First-principles data

According to r²SCAN, SrAu5 (P6/mmm, no. 191) has a density of states at the Fermi level of 0.339 states/eV per atom.
According to GGA-PBE, Ru4C (Pm-3m, no. 221) has a density of states at the Fermi level of 1.233 states/eV per atom.
According to r²SCAN, Hf3NbC4 (Pm-3m) (at 8 GPa) (remark: doubtful) has a density of states at the Fermi level of 0.173 states/eV per atom.
At the optB86b-vdW level, TaWCN (P3m1) shows a density of states at the Fermi level of 0.190 states/eV per atom.
According to GGA-PBE, NiZnTe2 (R3m, no. 160) has a density of states at the Fermi level of 0.713 states/eV per atom and an average v_F of 5.114 10⁵ m/s.
According to LAK, Hf3Zr2N5 (C2/m, no. 12) has a density of states at the Fermi level of 0.305 states/eV per atom.
According to r²SCAN, cubic CaRuO3 (Pm-3m) has a density of states at the Fermi level of 0.217 states/eV per atom, a spin polarization near E_F of -68.56 % and a largest on-site spin moment of 1.146 μ_B.
According to GGA-PBE, PbSiGe2 (P3m1, no. 156) (at 1.5 GPa) has a density of states at the Fermi level of 0.217 states/eV per atom and an average v_F of 4.304 10⁵ m/s.
At the rVV10 level, NbSiC2 (P63mc, no. 186) (at 4 GPa) shows a density of states at the Fermi level of 0.462 states/eV per atom.
According to r²SCAN, Ni6PSn2 (P-62m, no. 189) has a density of states at the Fermi level of 0.254 states/eV per atom.
According to r²SCAN, SnReS2Se2 (P3m1) has a density of states at the Fermi level of 0.385 states/eV per atom.
According to GGA-PBEsol, beta-tin-type indium antimonide (I-4m2, no. 119) has a density of states at the Fermi level of 0.398 states/eV per atom and an average v_F of 12.38 10⁵ m/s.
According to r²SCAN, post-perovskite calcium iridate (remark: doubtful) has a density of states at the Fermi level of 0.293 states/eV per atom and a largest on-site spin moment of 0.431 μ_B.
According to GGA-PBE, PtNi5 (C2/m) has a density of states at the Fermi level of 1.651 states/eV per atom, a spin polarization near E_F of -79.46 % and a largest on-site spin moment of 0.734 μ_B.
At the r²SCAN level, L12 Ni3Fe (Pm-3m, no. 221) (under biaxial strain of -4.5% in the (001) plane) shows a density of states at the Fermi level of 0.618 states/eV per atom, an average v_F of 3.846 10⁵ m/s, a spin polarization near E_F of -57.93 %, a largest on-site spin moment of 3.103 μ_B, a strain energy per atom of 47.02 meV/atom and an average in-plane normal stress (+ tensile, − compressive) of -17.14 GPa. As measured, unstrained Ni3Fe (Cu3Au type, Pm-3m) has an ordered moment of 2.99 μB (for Fe, ordered state).
At the RPBE level, PbRuO3 (Pm-3m, no. 221) shows a density of states at the Fermi level of 0.437 states/eV per atom, a spin polarization near E_F of -13.31 % and a largest on-site spin moment of 1.288 μ_B.
According to rev-vdW-DF2, Mg3Al4 (C2/m) (-1% biaxial strain in the (001) plane) has a density of states at the Fermi level of 0.389 states/eV per atom.
At the GGA-PBEsol level, rock-salt scandium arsenide shows a density of states at the Fermi level of 0.135 states/eV per atom, a Hill-averaged shear modulus G_H of 56.61 GPa, a VRH Young's modulus of 141.2 GPa, an elastic stiffness constant C11 of 214.3 GPa, an elastic stiffness constant C12 of 32.20 GPa and an elastic stiffness constant C44 of 40.78 GPa.
According to GGA-PBEsol, La2TiGaO6 (P4/mmm, no. 123) (at 15 GPa) (remark: doubtful) has a density of states at the Fermi level of 0.357 states/eV per atom and a spin polarization near E_F of 44.66 %.
At the GGA-PBEsol level, MnAuSb (P4/nmm, no. 129) (remark: not the ground state) shows a density of states at the Fermi level of 0.570 states/eV per atom, a spin polarization near E_F of -7.56 % and a largest on-site spin moment of 3.020 μ_B. Experiment gives MnAuSb (F-43m) an ordered moment of 4.2 μB (for Mn).
At the r2SCAN+SOC level, niobium phosphide (P-6m2, no. 187) shows a density of states at the Fermi level of 0.185 states/eV per atom and an average v_F of 3.754 10⁵ m/s.
At the LDA level, NiZnSn2 (P-3m1, no. 164) (biaxially strained by -3% in the (0001) plane, cell otherwise fixed) shows a density of states at the Fermi level of 0.347 states/eV per atom, an average v_F of 9.568 10⁵ m/s and an average in-plane normal stress (+ tensile, − compressive) of -8.920 GPa.
According to GGA-PBEsol, Mg7La (P4/mmm, no. 123) (under biaxial strain of +2% in the (001) plane) has a density of states at the Fermi level of 0.567 states/eV per atom, a strain energy per atom of 3.090 meV/atom and an average in-plane normal stress (+ tensile, − compressive) of 0.974 GPa.
According to GGA-PBE, CaHg5 (F-43m, no. 216) (remark: doubtful) has a density of states at the Fermi level of 0.588 states/eV per atom.
According to GGA-PBE, Mn6AuGaC2 (P4/mmm, no. 123) (under biaxial strain of +0.5% in the (100) plane) has a density of states at the Fermi level of 0.614 states/eV per atom, a spin polarization near E_F of -54.51 %, a largest on-site spin moment of 2.686 μ_B, a strain energy per atom of 0.526 meV/atom and an average in-plane normal stress (+ tensile, − compressive) of 1.461 GPa.
According to BLYP, nickel(II) sulfide (Fm-3m, no. 225) (biaxially strained by +1% in the (001) plane, cell otherwise fixed) has a density of states at the Fermi level of 0.805 states/eV per atom, an average v_F of 6.029 10⁵ m/s, a strain energy per atom of 2.037 meV/atom and an average in-plane normal stress (+ tensile, − compressive) of 2.419 GPa.
At the r²SCAN level, hexagonal silver oxide shows a density of states at the Fermi level of 0.623 states/eV per atom and an average v_F of 3.748 10⁵ m/s.
According to r²SCAN, Y2MnNiPb2 (P-4m2, no. 115) has a density of states at the Fermi level of 0.256 states/eV per atom, a spin polarization near E_F of 2.31 % and a largest on-site spin moment of 3.970 μ_B.
According to GGA-PBEsol, TlAuNAs (R3m) (at 3 GPa) has a density of states at the Fermi level of 0.486 states/eV per atom and an average v_F of 6.707 10⁵ m/s.
According to GGA-PBEsol, nickel (P63/mmc, no. 194) (P63/mmc symmetry prior to optimization) has a density of states at the Fermi level of 1.836 states/eV per atom, an average v_F of 2.077 10⁵ m/s, a spin polarization near E_F of -80.73 %, a largest on-site spin moment of 0.623 μ_B and an energy relative to the face-centred cubic (fcc) structure of 12.26 meV/atom. In the lab, Ni (Fm-3m) shows an ordered moment of 0.6 μB (for Ni, reduced to saturation at 0 K).
According to GGA-PBEsol, PbSc2SnO6 (P4/mmm, no. 123) has a density of states at the Fermi level of 0.629 states/eV per atom.
At the optB88-vdW level, HfMoP2 (Imm2, no. 44) (-3.6% [100] uniaxial strain) shows a density of states at the Fermi level of 0.170 states/eV per atom and an average v_F of 3.141 10⁵ m/s.